First-principles data

Calculations on NbIr5Ga4 [P4/mmm] with DFT (PBEsol) yield a lowest optical-branch frequency at the BZ center (negative for an imaginary mode) of 47.03 cm^-1.
Calculations on FrCrSe2 [R3m] with rMGGAC yield a largest atomic spin magnetic moment of 3.231 μ_B.
With optB86b-vdW, we obtain for Ag substituting for Ti (site 2 of 3) in Ti3WAl2C2 [P3m1] (1 in 12) (remark: doubtful: it includes the strain energy of another functional's geometry) a substitution energy of 3.95 eV.
With DFT-LDA, we obtain for the point defect Nb_Ta in TaVW4Mo2 [P-4m2] (1 of 4 replaced) (remark: doubtful: it includes the strain energy of another functional's geometry) a substitution energy of 0.15 eV.
Calculations on Ba2PdPH(010) [P2_1/m] (t_film = 8.8 Å) with DFT (r2SCAN) yield a surface energy γ of 0.52 J/m².
Calculations on Y2Ga2Se(11-20) [R-3m] (t_film = 4.1 Å) with hybrid DFT (HSE06) (remark: doubtful: it includes the strain energy of another functional's geometry) yield a surface energy γ of 1.14 J/m².
With DFT (PBEsol), we obtain for HfPd4Al3(11-20) [R-3m] (t_film = 8.8 Å) a surface energy γ of 1.45 J/m².
Calculations on the point defect Lu_Hf in ordered Hf0.25Zr0.75S0.25Te1.75 [P3m1] (1 of 4 replaced) with r²SCAN+D3(BJ) yield a density of states N(E) averaged over approximately EF ± 0.4 eV of 0.194 states/eV per atom.
With HSE12s, we obtain for SrZn2AlSi(100) [I4mm] (t_film = 8.5 Å) a theoretical energy band gap of 0.00 eV.
Calculations on a neutral N vacancy (site 1 of 4) in In5AlN4As2 [P3m1] (36-atom cell) with DFT (PBEsol) yield a density of states N(E) averaged over approximately EF ± 0.4 eV of 0.251 states/eV per atom.
With SG4, we obtain for a neutral Se vacancy in BaAl2Se2Te2 [Cccm] (28-atom cell, from the pure elements) a defect formation energy of 3.03 eV.
Calculations on Pb substituting for Sb in MgNi2Sb [Fm-3m] (1 in 8) with DFT-LDA yield a density of states N(E) averaged over approximately EF ± 0.4 eV of 0.472 states/eV per atom.
Calculations on NiPt7Cu [Imm2] with EAM (force field) yield a Hill-averaged shear modulus GH of 72.38 GPa, a Hill-averaged Young's modulus of 199.2 GPa, an ω_max(Γ) of the simulation cell of 197.6 cm^-1, an E_mix (ref. Ni8Cu and Pt8Cu, both I4/mmm) of -63.38 meV per atom, a Poisson's ratio (Voigt–Reuss–Hill average) of 0.376 and a speed of sound (longitudinal, polycrystalline) of 4.312 km/s.
With hybrid DFT (HSE06), we obtain for the neutral point defect Va_Ge (site 2 of 2) in ordered TiPtGe0.5Si0.5 [R3m] (simulation box of 48 atoms) a theoretical largest spacing between adjacent energy levels near the Fermi level of 0.508 eV and a theoretical E_gap (HOMO-LUMO) of 0.000 eV.
Calculations on the point defect Ga_Al in NbAuAl [P-6m2] (1 of 12 replaced) with hybrid DFT (HSE06) yield a density of states N(E) averaged over approximately EF ± 0.4 eV of 0.445 states/eV per atom.
Calculations on the neutral point defect Va_Zr (next to 3 C) in Zr3AlCN [P-3m1] (simulation box of 36 atoms) with HSEsol yield a density of states N(E) averaged over approximately EF ± 0.4 eV of 0.348 states/eV per atom.
Calculations on chalcopyrite CuBS2 with DFT-LDA yield a theoretical largest spacing between adjacent energy levels near the Fermi level of 1.659 eV and a theoretical E_gap (HOMO-LUMO) of 1.659 eV. In experiments on it, the optical gap is 3.61 eV (at an unstated temperature, by diffuse reflectance, on a powder).
With HSE06+BSE, we obtain for rhombohedral LaAlO3 [R-3c] a n(589 nm) with excitonic effects of 2.143. Experimentally, it has a refractive index of 2 (single crystal, at 611 nm).
Calculations on Ag2CdSiSSe3(010) [Cm] (t_film = 12.2 Å) with r²SCAN+D3(BJ)-ATM yield a valence band maximum below the vacuum level of 5.92 eV.
With DFT (PBEsol), we obtain for the (100) surface of WRh3 [I4/mmm] (5.7 Å film) a density of states N(E) averaged over approximately EF ± 0.2 eV of 1.234 states/eV per atom.
With DFT-LDA, we obtain for MnZrS3(001) [P2_1/m] (t_film = 14.4 Å) (remark: doubtful: it includes the strain energy of another functional's geometry) a surface energy γ of 0.75 J/m².
Calculations on MgAl2Se2S2 [C2] with hybrid DFT (HSE06) yield a Hill-averaged shear modulus GH of 21.66 GPa, a Hill-averaged Young's modulus of 55.59 GPa, an E_mix (ref. MgAl2Se4 and MgAl2S4, both I-42m) of 2.708 meV per atom, a Poisson's ratio (Voigt–Reuss–Hill average) of 0.283, a speed of sound (longitudinal, polycrystalline) of 4.865 km/s and a speed of sound (shear waves, polycrystal) of 2.675 km/s.
Calculations on the neutral point defect Fr_Rb in Fr2RbBiF6 [Fm-3m] (40-atom simulation cell, with respect to the elemental phases) with DFT (PBEsol) (remark: doubtful: the cell isn't fully relaxed) yield a defect formation energy of 0.87 eV.
With DFT (r2SCAN), we obtain for Hf4CuZn [P4/mmm] a density of states N(E) averaged over approximately EF ± 0.2 eV of 0.581 states/eV per atom.